rhombohedral BiAlO₃, at 5 GPa by PET-OMat-S (machine-learned potential) → mean atomic volume 11 Å^3/atom
TaSiC₂ [P3m1, no. 156] by PET-OMat-S (machine-learned potential) → mean atomic volume 12 Å^3/atom
CaPbTi2O6 [P4/mmm] by RPBE → mean atomic volume 12 Å^3/atom
O3-NaScO2 [R-3m], +4.5% biaxial strain in the (0001) plane, other dimensions held by PET-OMat-S (machine-learned potential) → strain energy Es 44.75 meV atom⁻¹, average in-plane normal stress (+ tensile, − compressive) 12.06 GPa
ordered W₀.₅Mo₀.₅S₂, sheet, +3% uniaxial strain in its plane, at right angles to a shortest lattice vector, other dimensions held by Stillinger-Weber (force field) → strain energy Es 8.788 meV atom⁻¹, uniaxial stress as force per unit width (positive for tension) 3.248 N/m
2H-Si₀.₅Ge₀.₅ by SevenNet-l3i5 (machine-learned potential) → compression modulus 72 GPa
TlAlPAs [P3m1, no. 156] by MACE-MPA-0 (machine-learned potential) (remark: without LO-TO splitting) → maximum zone-center phonon frequency (no LO-TO splitting) 351 cm⁻¹
Au₂ZnSnTe₄ [I4̄2m, no. 121], +3.38% shear strain between [110] and [001] by PBE (remark: doubtful: it includes the strain energy of another functional's geometry) → strain energy Es 2.518 meV atom⁻¹
Pt₃Si₇ [Im3̄m, no. 229] by r2SCAN → near-Fermi-level density of states (DOS, window half-width ≈ 0.4 eV) 0.270 states/eV per atom
ordered In₀.₅Al₀.₅P [P4̄m2, no. 115] by PBEsol → mean atomic volume 23 Å^3/atom
α-TiNBr [Pmmn] by vdW-DF-C09 → lowest ω_opt(Γ) (< 0 if imaginary) 74.03 cm⁻¹
AgP₂ [P2₁/c, no. 14], -2% biaxial strain in the (001) plane by PBEsol → mh* (harmonic average over directions) 0.298 m₀, strain energy Es 5.788 meV atom⁻¹, average in-plane normal stress (+ tensile, − compressive) -2.574 GPa
Fe₄PtPdNi₂ [Pmm2, no. 25], -1.5% biaxial strain in the (100) plane by PBEsol → magnetic moment per atom 1.6 μB/atom
YSc2In2N5 [Imm2], -1% uniaxial strain along [100] by PBE → mh* (harmonic average over directions) 0.392 m₀, strain energy Es 1.269 meV atom⁻¹, uniaxial stress (tension positive) -3.057 GPa
Ga₃AlAs₃Sb [P3m1, no. 156] by PET-OMat-S (machine-learned potential) → mean atomic volume 25 Å^3/atom
rosiaite-type PbSb₂O₆, +1.6% biaxial strain in the (10-10) plane by r2SCAN+rVV10+SOC → mean atomic volume 15 Å^3/atom; vs expt.: unstrained PbSb2O6 (P-31m): volume = 14.54 Å³/atom (diffraction)
TiW3 [Ama2] by r2SCAN+SOC → near-Fermi-level density of states (DOS, window half-width ≈ 0.2 eV) 0.827 states/eV per atom
ordered Ge₀.₂Si₀.₈C [I4̄m2, no. 119], on the lattice of PbSi4C5 by TASK → calculated bandgap energy 2.0 eV
WCo₇ [P4/mmm, no. 123] by WC → magnetic moment per atom 1.0 μB/atom
MoPtNi [Imm2, no. 44] by PET-OMat-S (machine-learned potential) (remark: without LO-TO splitting) → maximum zone-center phonon frequency (no LO-TO splitting) 214 cm⁻¹
DyMn2CP [Cmcm] by PBE → mean atomic volume 13 Å^3/atom
NbPtSe₄ [P2/m, no. 10] by PBE+D3(BJ) → near-Fermi-level density of states (DOS, window half-width ≈ 0.2 eV) 0.611 states/eV per atom
SrCo2As2 [I4/mmm] by r2SCAN → magnetic moment per atom 0.3 μB/atom
Na₃V₆N₁₁ [P4bm, no. 100], at 4 GPa by r2SCAN → mh* (harmonic average over directions) 1.542 m₀